Calculated properties

Zr2FeNi3 [R-3m] by optB88-vdW => magnetization M 0.18 μ_B/atom
CoNiSiO4 [P2_1/c] by PBE+U => magnetization M 0.00 μ_B/atom
SrPbRu2O6 [P4/mmm] by LDA => magnetization M 0.12 μ_B/atom
PtIrAgCu [P3m1] by r2SCAN (remark: doubtful) => magnetization M 0.23 μ_B/atom
HfVN2 [P4/mmm], ferromagnetic by PBEsol (remark: doubtful) => magnetization M 0.21 μ_B/atom
La2TiGaO6 [P4/mmm], pressurized to 20 GPa by r2SCAN+D3(BJ)-ATM => magnetization M 0.07 μ_B/atom
Fe2Co3Ga [P4/mmm], +3% biaxial strain in the (100) plane by PBEsol => magnetization M 1.60 μ_B/atom
Nb4VSe8 [P63/mmc], at 2 GPa by HSE06 => magnetization M 0.15 μ_B/atom
K2Ti4Mn2O13 [C2/m] by PBE+U => magnetization M 0.29 μ_B/atom
Pb2HfRuO6 [Fm-3m] by PBE => magnetization M 0.20 μ_B/atom
FeTaSe2Te2 [P-6m2] by rVV10 => magnetization M 0.29 μ_B/atom
PdCo5GeSi5 [Pmm2] by PBEsol => magnetization M 0.16 μ_B/atom
ZnCdCuO3 [P4mm] by r2SCAN+rVV10 => magnetization M 0.02 μ_B/atom
Heusler MnCo2Si [Fm-3m] by WC => magnetization M 1.25 μ_B/atom [measured: saturation moment per atom = 1.275 μB (L2_1 full Heusler)]
MgVPCl [P4/mmm], (001)-plane biaxial strain: -0.75% by LDA (VWN) => magnetization M 0.00 μ_B/atom
Ni [Fm-3m] by PBE => magnetization M 0.63 μ_B/atom [measured: saturation moment per atom = 0.6 μB (fcc)]
EuPt4Ga4 [P6_3/mmc] by PBE+U => magnetization M 0.79 μ_B/atom
Mn3Sn3SiO8 [Cmc2_1] by r2SCAN => magnetization M 0.33 μ_B/atom
ordered VTa0.5Nb0.5O4 [Imm2], ferromagnetic by r2SCAN => magnetization M 0.33 μ_B/atom
1T-VSe2, lattice parameters set to PtSe2 values by LDA (VWN) => magnetization M 0.42 μ_B/atom
KCoF3 [P4/mmm], pressurized to 6 GPa by PBEsol => magnetization M 0.00 μ_B/atom
TiTaNbCo9 [Amm2] by r2SCAN (remark: doubtful) => magnetization M 0.54 μ_B/atom
BaSrRuSnO6 [I-4] by r2SCAN => magnetization M 0.20 μ_B/atom
IrCo3 [P-6m2] by WC => magnetization M 1.21 μ_B/atom
SrY2CoO5 [Immm], ferromagnetic by PBEsol => magnetization M 0.24 μ_B/atom
VCl2 [C2/m], (001)-plane biaxial strain: +2.25% by PBE+D3(BJ) => magnetization M 0.00 μ_B/atom
ZnFeC2O6 [R-3] by PBE => magnetization M 0.40 μ_B/atom
Na2NiCl4 [I41/amd], spins alternating (001) planes by r2SCAN => magnetization M 0.00 μ_B/atom
B2 NiMn, (001)-plane biaxial strain: +2% by PBEsol => magnetization M 2.17 μ_B/atom
MgCu3O4 [P-43m] by PBEsol => magnetization M 0.00 μ_B/atom
CoCrO4 [Pnma] by PBEsol => magnetization M 0.13 μ_B/atom
ScTaFe4 [P-6m2], ferromagnetic by PBEsol (remark: doubtful) => magnetization M 0.84 μ_B/atom